Simulation summary

1. tetragonal Pb4SnS3Te2 [I4mm, #107]: DFT (LDA) volume 27.9 Å3/atom
2. cubic SnOS [P213, #198], +2% uniaxial strain along [110]: B3LYP computed E_gap 0.97 eV
3. monoclinic GeSi2 [C2/m, #12], -4.5% biaxial strain in the (001) plane: Tersoff (force field) volume 19.5 Å3/atom
4. rhombohedral Ga2TeSe [R3m, #160]: HSEsol (remark: doubtful: the step to a band edge, which was taken from another method's bands, may not hold here) computed E_gap 0.74 eV; vs experiment: GaTe0.5Se0.5 (alloy, monoclinic, C2/m): band gap 1.8 eV (nanostructure, photoluminescence)